Calculated properties

compound & symmetry & system & lab value & method & remark & result \\
\hline
BeMgCd2Te4 & P-42m, tetragonal & +1.6% biaxial strain in the (001) plane & - & r2SCAN meta-GGA & - & perpendicular strain ε⊥ along the (001) normal -2.042 % \\
CaMg2PAs & P3m1, trigonal & - & - & DFT (PBEsol) & - & bulk modulus B 56 GPa \\
LaZrBiO6 & P312 & - & - & HSE06 hybrid DFT & - & calculated minimum direct band gap 3.592 eV \\
double perovskite Ba2ScNbO6 & - & - & - & r2SCAN meta-GGA & without LO-TO splitting & highest phonon wavenumber at q = 0 (without LO–TO splitting) 795 cm^-1 \\
HfZr3In2 & P-3m1, trigonal & - & - & HSEsol & - & DOS near EF (about ±0.2 eV) 0.830 states/eV per atom \\
RuN2 & Pnnm & at 9 GPa & - & HSE06 hybrid DFT & - & DOS near EF (about ±0.2 eV) 0.223 states/eV per atom \\
LaYPd2Ga2 & P-3m1, trigonal & - & - & DFT (PBEsol) & - & ρλ figure of merit for basal-plane transport 13.44 10⁻¹⁶ Ω m²; bulk resistivity × MFP, c direction 12.77 10⁻¹⁶ Ω m²; Hill-averaged Poisson ratio 0.382; aggregate compressional wave velocity VP 3.848 km/s; polycrystalline shear wave velocity 1.682 km/s; Debye temperature ΘD from the average sound velocity 206.6 K \\
CuAl3P2Se2 & P-4m2 & - & - & M06-SX & - & calculated bandgap energy 2.13 eV \\
LiAgZnIn & F-43m, cubic & - & - & r²SCAN+SOC & - & DOS near EF (about ±0.2 eV) 0.241 states/eV per atom; average electron speed at the Fermi level 12.93 10⁵ m/s \\
SrMg3Ag2 & P6/mmm, hexagonal & - & - & rev-vdW-DF2 & - & volume 23.9 Å^3/atom \\
chalcopyrite silver aluminum disulfide & - & -1.2% biaxial strain in the (001) plane & unstrained AgAlS2 (I-42d): volume 20.80 Å³/atom (diffraction) & PBEsol+D3(BJ) & - & volume 20.2 Å^3/atom \\
SrVO2 & R-3m, rhombohedral & - & - & r2SCAN meta-GGA & not the ground state & lowest zone-center optical phonon frequency (negative if imaginary) 159.8 cm^-1 \\
RbMgSbI6 & P312, trigonal & at 4 GPa & - & BEEF-vdW & - & volume 38.7 Å^3/atom \\
TlGeSbI6 & P312, trigonal & - & - & r2SCAN meta-GGA & - & volumetric mass density 4.893 g/cm^3; average nearest-neighbour interatomic distance 3.069 Å; a 7.709 Å; unit-cell edge length c 7.650 Å; mean I-site bond distance (CN = 2) 3.028 Å \\
MgBeZn2Te4 & R3m & -2.4% biaxial strain in the (10-10) plane, other dimensions held & - & HSE06 hybrid DFT & - & calculated bandgap energy 2.67 eV \\
Pb3Hg2SSe4 & R3m, rhombohedral & - & - & HISS & doubtful & directionally averaged hole effective mass (harmonic mean) 0.623 m₀ \\
ScTi3Sb2P2 & P3m1, trigonal & - & - & DFT (PBEsol) & - & DOS near EF (about ±0.2 eV) 0.633 states/eV per atom; GH 62.51 GPa; E_VRH 158.5 GPa; C11 163.2 GPa; C12 77.23 GPa; C13 90.75 GPa \\
Mg4ZnO5 & R-3m, rhombohedral & - & - & r2SCAN meta-GGA & - & directionally averaged hole effective mass (harmonic mean) 1.241 m₀ \\
SbGaN2 & R3m, rhombohedral & - & - & PET-MAD-S 1.6 (machine-learned potential) & doubtful: it relaxed to a cell whose proportions differ from the given one's by over 8% & volume 15.8 Å^3/atom \\
bismuth telluride bromide & P6_3mc, hexagonal & - & - & DFT-LDA & - & volume 32.5 Å^3/atom \\
K3TaS2Se2 & Fmm2, orthorhombic & - & - & r2SCAN meta-GGA & - & directionally averaged hole effective mass (harmonic mean) 1.131 m₀ \\
potassium carbodiimide & C2/m, monoclinic & - & - & DFT (PBEsol) & without LO-TO splitting & highest phonon wavenumber at q = 0 (without LO–TO splitting) 2011 cm^-1 \\
B1 germanium carbide & - & - & - & PBEsol+SOC & - & DOS near EF (about ±0.2 eV) 0.421 states/eV per atom; average electron speed at the Fermi level 6.921 10⁵ m/s \\
AgGaPH & P3m1, trigonal & on the lattice of KGaPH & - & r2SCAN meta-GGA & doubtful & relative permittivity εr (electronic contribution, averaged over directions) 9.768; directionally averaged long-wavelength refractive index 3.125 \\
In5SnBi3Te & P1 & - & - & DFT (PBEsol) & - & bulk modulus B 35 GPa \\
CoNiGe2Si2 & R-3m, rhombohedral & - & - & SevenNet-0 (machine-learned potential) & - & bulk modulus B 133 GPa \\
HfV5 & P-3m1, trigonal & - & - & r2SCAN meta-GGA & - & calculated bandgap energy 0.00 eV \\
Ba2ScAgO4 & P4/mmm, tetragonal & - & - & CAM-B3LYP & - & calculated minimum direct band gap 6.415 eV \\
Zr2TiS5Se & Cm, monoclinic & - & - & DFT (PBEsol) & - & directionally averaged hole effective mass (harmonic mean) 0.390 m₀ \\
Cd5S3Te2 & I-4m2, tetragonal & -0.75% uniaxial strain along [001] & - & HSE06 hybrid DFT & - & calculated minimum direct band gap 1.351 eV; strain energy 0.126 meV/atom; uniaxial stress σ (positive in tension) -0.183 GPa \\
Ba4Li3AgAs4 & Imm2, orthorhombic & - & - & r2SCAN meta-GGA & doubtful & relative permittivity εr (electronic contribution, averaged over directions) 8.605; directionally averaged long-wavelength refractive index 2.933 \\
SrMgAg5 & I-4m2, tetragonal & +1.5% uniaxial strain along [001] & - & mBEEF & - & DOS near EF (about ±0.2 eV) 0.369 states/eV per atom \\